monoclinic Sr5CdIr4O18 in C2
functional: r2SCAN
volumetric mass density: 6.33 g cm⁻³
energy relative to the most stable decomposition products: 35 meV atom⁻¹
cohesive energy: 4.91 eV per atom

triclinic Sr12PbBi5PtSc5O36 in P1
functional: r²SCANh
calculated VBM–CBM gap: 1.97 eV

TbBiCu2O2S2 in P4mm, (110) surface
functional: r2SCAN
surface energy: 0.97 J m⁻²

cubic Zr2CoSb2 in F-43m
functional: r2SCAN
cell volume per atom: 21.4 A^3/atom

orthorhombic CsAg2Te2 in Pnma
functional: r2SCAN
heat of formation: -0.48 eV per atom

MgGa2GeP4 in Pmn21
functional: HSE06
calculated minimum direct band gap: 2.18 eV
calculated E_g^SOC: 2.05 eV

double perovskite Ba2NiMoO6 in Fm-3m
functional: r2SCAN
volumetric mass density: 6.69 g cm⁻³
energy relative to the most stable decomposition products: -24 meV atom⁻¹
cohesive energy: 5.66 eV per atom

trigonal Na3Hf3W8N16 in P-3m1
functional: r²SCAN+rVV10
volumetric mass density: 11.38 g cm⁻³
energy relative to the most stable decomposition products: 78 meV atom⁻¹
cohesive energy: 6.49 eV per atom
Fermi-level density of states: 0.10 per eV per atom

orthorhombic Mo4NiPt3(0 1 1) surface in Pmmn
functional: r2SCAN
WF: 4.79 eV

cubic Pb4Rh6O19(1 0 0) surface in I23, slab: large
functional: RPBE
remark: relaxed again to a volume 9% larger than its try's
E_ads of OH (RPBE): 1.10 eV

tetragonal Re5Al8 in I4/mmm
functional: r2SCAN
remark: the magnetic order is undecided
largest local moment: 0.42 Bohr magnetons
μ_0M_s: 0.06 T
absolute value of the spin polarization at E_F: 5 %
energy of the lowest non-ferromagnetic order relative to the ferromagnetic state: 2 meV per magnetic atom

cubic FeCo(1 1 0) surface in Fd-3m
functional: r2SCAN
WF: 4.85 eV

GaVO2 in R-3m
functional: r2SCAN
shear modulus: 77 GPa
Young's modulus: 191 GPa

GdVO4 in I41/amd
functional: HSE06
calculated VBM–CBM gap: 4.52 eV

triclinic In2SiS3 in P-1
functional: HSE06
calculated minimum direct band gap: 2.08 eV

Ru7Nb9O32 in Fmm2
functional: r2SCAN
shear modulus: 97 GPa
Young's modulus: 256 GPa

triclinic VAsO4 in P-1
functional: r2SCAN
heat of formation: -1.96 eV per atom

orthorhombic YAg2Ga in Pmma
functional: r2SCAN
calculated VBM–CBM gap: 0.00 eV

tetragonal Cs3B11CH2 in I4mm
functional: r²SCAN+rVV10
magnetic moment per atom: 0.00 μ_B/atom

tetragonal Ba2AgInTe4 in I-42m, v_Ag^× defect
functional: r²SCAN+rVV10
net magnetic moment of the vacancy supercell relative to the pristine supercell: 0.00 Bohr magnetons

stillwellite-type BaBPO5
functional: r2SCAN
cell volume per atom: 12.8 A^3/atom
observed: volume 12.75 Å³/atom (diffraction)

orthorhombic Na2RuNbO6 in Imma
functional: r2SCAN
volumetric mass density: 4.14 g cm⁻³
energy relative to the most stable decomposition products: 108 meV atom⁻¹
cohesive energy: 5.16 eV per atom

rhombohedral Nb2BS2 in R-3m
functional: r²SCAN+rVV10
volumetric mass density: 5.29 g cm⁻³
energy relative to the most stable decomposition products: 159 meV atom⁻¹
cohesive energy: 6.23 eV per atom
Fermi-level density of states: 0.33 per eV per atom

tetragonal Co2FeAl(0 0 1) surface in P4/mmm
functional: r2SCAN
surface energy: 2.63 J m⁻²

monoclinic CaFeO3 in P2_1/c, ion: H, by: interstitial, directions: 3
functional: HSE06 (on a learned potential's structures, which DFT didn't relax again where its forces were small, with any size correction from that potential's own relaxations, and in HSE06's lattice)
HSE06 hydrogen interstitial migration energy for three-dimensional diffusion: 0.42 eV

tetragonal Hf3TiSi4O16 in P-4m2
functional: r2SCAN
heat of formation: -3.34 eV per atom

B2O3-I
functional: HSEsol
cell volume per atom: 9.0 A^3/atom
observed: volume 9.05 Å³/atom (diffraction)

monoclinic Bi4Ti3O12
functional: r2SCAN
area fraction of the dominant facet family in the Wulff shape: 20 %
equilibrium morphology flatness: 1.04
elongation of the equilibrium morphology: 1.03

K3GaWN4 in Pnna
functional: PBEsol
compression modulus: 41 GPa

monoclinic RbF·H2O in C2/m
functional: r2SCAN
volumetric mass density: 2.80 g cm⁻³
energy relative to the most stable decomposition products: 12 meV atom⁻¹
cohesive energy: 3.62 eV per atom

monoclinic CuCdAlTe3 in Cm
functional: r²SCAN+rVV10
volumetric mass density: 5.52 g cm⁻³
energy relative to the most stable decomposition products: 16 meV atom⁻¹
cohesive energy: 3.21 eV per atom

orthorhombic InSe in Pnnm
functional: r2SCAN
cell volume per atom: 27.7 A^3/atom